First-principles data

Calculations on Mo$_{3}$Co$_{3}$Al$_{2}$ (R32, No. 155) (8 GPa) with r2SCAN yield a calculated band gap of 0.00 eV.
With evGW0@r2SCAN, we obtain for Ga$_{2}$S$_{3}$ (Imm2, No. 44) (+0.5% biaxial strain parallel to (001)) a calculated band gap of 3.22 eV. As measured, unstrained Ga2S3 (monoclinic, Cc) has a band gap of 3.05 eV (single crystal, 300 K, thermoreflectance).
Calculations on Fr$_{2}$KBiH$_{2}$F$_{4}$ (I4/mmm, No. 139) with HSE06 yield a calculated band gap of 3.17 eV.
Calculations on HfAuAgZn (F-43m, No. 216) (in the HfAuCuZn lattice) with r2SCAN yield a calculated band gap of 0.00 eV.
With HSE12s, we obtain for SrPbNb$_{2}$O$_{8}$ (C2/m, No. 12) a calculated band gap of 4.68 eV.
With PBEsol, we obtain for LaScO3 (R-3) a calculated band gap of 3.95 eV. In experiments on LaScO3 (Pnma), the band gap is 6.0 eV (onset of optical conductivity).
With GW (G0W0@PBEsol), we obtain for RbSnBr$_{3}$ (R-3c, No. 167) a calculated band gap of 1.78 eV.
Calculations on L12 TiIr$_{3}$ (Pm-3m, No. 221) (2 GPa) with rSCAN yield a calculated band gap of 0.00 eV.
Calculations on CrWPt2 (C2/m) with HSE06 yield a calculated band gap of 0.00 eV.
Calculations on Ag$_{2}$SiS$_{3}$ (Cc, No. 9) (-2% strain applied along the [010] axis) with HSE06 yield a calculated band gap of 2.48 eV.
With HSEsol, we obtain for Ni$_{6}$Ge$_{2}$Si (P-6, No. 174) (remark: doubtful: it relaxed to a cell whose proportions differ from the given one's by over 8%) a calculated band gap of 0.00 eV.
With DD-r2SCANH, we obtain for dehydroxylated pyrophyllite (Al2Si4O11) (P-1) (-0.75% uniaxial strain along [010]) a calculated band gap of 8.81 eV.
Calculations on LuTaS$_{4}$ (C2/c, No. 15) (+1.5% strain applied along the [001] axis) with MS0 yield a calculated band gap of 0.80 eV.
With PBE0-1/3, we obtain for ordered Mg$_{0.75}$Cd$_{0.25}$Te (P-4m2, No. 115) a calculated band gap of 3.92 eV. In experiments on Mg0.75Cd0.25Te (alloy, F-43m), the band gap is 2.8 eV (film).
With HSE06, we obtain for CeCuGe (P6$_{3}$/mmc, No. 194) a calculated band gap of 0.00 eV.
Calculations on Hf$_{4}$InGaN$_{2}$ (P-6m2, No. 187) with r2SCAN yield a calculated band gap of 0.00 eV.
Calculations on NbOsAs (F-43m, No. 216) with revTPSS yield a calculated band gap of 0.24 eV.
With r2SCAN+D3(BJ)-ATM, we obtain for Au$_{3}$SF$_{2}$ (Immm, No. 71) (+2.4% strain applied along the [100] axis) a calculated band gap of 0.00 eV.
Calculations on cubic Mg$_{2}$Ge with r2SCAN yield a calculated band gap of 0.43 eV. In experiments on it, the band gap is 0.57 eV.
With r2SCAN+D3(BJ), we obtain for ZnInAsSe (R3m) a calculated band gap of 0.59 eV.
Calculations on HfZrRu$_{2}$Sb$_{2}$ (P-4m2, No. 115) (+1.2% strain applied along the [110] axis) with optB88-vdW yield a calculated band gap of 0.00 eV.
Calculations on Pd2AuCu (P4/mmm) with r2SCAN yield a calculated band gap of 0.00 eV.
Calculations on FrBrCl (C2/m, No. 12) (1 GPa) with HSE06 yield a calculated band gap of 3.28 eV.
Calculations on Mg$_{2}$Si$_{2}$AsP$_{3}$ (C2, No. 5) with LDA yield a calculated band gap of 1.18 eV.